DFT results

YLa (P-6m2) by PBEsol (remark: without LO-TO splitting) -> highest phonon wavenumber at q = 0 (without LO–TO splitting) 97 cm^-1
K2InCl5 (C2, No. 5) by PET-MAD-S 1.6 (machine-learned potential) -> formation energy per atom -1.84 eV/atom
Pt2AuIn (P4/mmm) by PET-OMat-S (machine-learned potential) -> formation energy per atom -0.32 eV/atom
CGe2Si5 (I-42m), +1.5% shear strain between [110] and [001] by HSE06 -> calculated E_g 0.71 eV
BaHN (I4mm) by LDA -> calculated E_g 1.49 eV
Sc2Ti3Ir (R-3m, No. 166) by r²SCAN -> crystal density 6.276 g/cm³, average nearest-neighbor distance 2.798 Å, unit-cell parameter a 5.550 Å, lattice constant c 12.67 Å, ⟨d_NN⟩ (Sc site, 16-fold coordination) 3.216 Å
BaPdCuGa (R3m, No. 160), +3% biaxial strain in the (0001) plane by r2SCAN+SOC -> DOS within ~0.2 eV of E_F 0.552 states/eV per atom, average band velocity magnitude at E_F 5.336 10⁵ m/s, E_strain 19.86 meV per atom, mean in-plane stress (negative in compression) 4.418 GPa
MgBe2Zn2S5 (R3m, No. 160) by GW (G0W0@r2SCAN) -> calculated E_g 4.26 eV
Ge2RuNbO6 (R3, No. 146) by vdW-DF2 -> DOS within ~0.2 eV of E_F 0.391 states/eV per atom, spin polarisation in the vicinity of the Fermi level -85.55 %, largest local spin magnetic moment μ_spin 0.723 μ_B
NiGa2Se4 (I-42m, No. 121) by PBEsol -> crystal density 5.484 g/cm³, average nearest-neighbor distance 2.352 Å, unit-cell parameter a 5.304 Å, ⟨d_NN⟩ (Ni site, 4-fold coordination) 2.324 Å
TlLaF4 (P4/mmm) by AM05 -> atomic volume 18.4 Å³ per atom
β-tellurium trioxide by HSE06 -> calculated E_g 2.91 eV [expt.: band gap = 3.25 eV (VF3-type rhombohedral (phase I, beta-TeO3), powder)]
Mg2SSe (I-42d, No. 122) by PET-OMAD-S (machine-learned potential) -> arithmetic mean of the Voigt and Reuss shear moduli 14.23 GPa, E_VRH 38.98 GPa, C11 60.71 GPa, C12 44.78 GPa, C13 44.63 GPa, C33 59.81 GPa
Ba3V2O8 (barium orthovanadate) (R-3m, No. 166) by BLYP -> atomic volume 17.0 Å³ per atom [expt.: volume = 15.79 Å³/atom (diffraction)]
TaNbRu4Pt2 (I4/mmm, No. 139) by mBEEF -> formation energy per atom -0.53 eV/atom
SrCaMgPAs (Cmc2_1, No. 36), at 1.5 GPa by EV93 -> calculated E_g 1.34 eV